First-principles data

## SnICl (space group P21/c)
rev-vdW-DF2 results
average volume per atom: 32 Å^3/atom

## orthorhombic NbVO5 (space group Pna2_1)
DFT (r2SCAN) results
average volume per atom: 16 Å^3/atom

## IrNbO2Cl4 (space group Cm)
r2SCAN+rVV10 results
average volume per atom: 19 Å^3/atom

## tetragonal In2SbTe2 (space group I4/mmm)
DFT (r2SCAN) results
average volume per atom: 30 Å^3/atom

## cubic CaOSe (space group P-43m)
optB86b-vdW results
average volume per atom: 20 Å^3/atom

## rhombohedral Nb3SnBP (space group R3m)
DFT (r2SCAN) results
average volume per atom: 16 Å^3/atom

## rhombohedral K2SnAs2O6 (space group R-3m)
hybrid DFT (HSE06) results
average volume per atom: 15 Å^3/atom

## orthorhombic Be3Zn2SiP2 (space group Imm2)
DFT (r2SCAN) results
average volume per atom: 15 Å^3/atom

## Hg3Sb2F12 (space group P-1)
r2SCAN+D4 results
average volume per atom: 19 Å^3/atom

## cubic LuRh3 (space group Pm-3m)
DFT-PBEsol results
average volume per atom: 15 Å^3/atom

## CdBeTe2 (space group I-42d)
vdW-DF3-opt2 results
average volume per atom: 28 Å^3/atom

## trigonal LiTa2S4 (space group P-3m1)
DFT (r2SCAN) results
average volume per atom: 18 Å^3/atom

## monoclinic ThTe2I2 (space group C2/m)
r2SCAN+rVV10 results
average volume per atom: 40 Å^3/atom
experimental value: volume 39.44 Å³/atom (diffraction)

## tetragonal RaNH (space group I4mm)
DFT-PBEsol results
average volume per atom: 19 Å^3/atom

## ThSeS (space group P21/m)
DFT (r2SCAN) results
average volume per atom: 34 Å^3/atom

## KMgBi (space group P4/nmm)
hybrid DFT (HSE06) results
average volume per atom: 34 Å^3/atom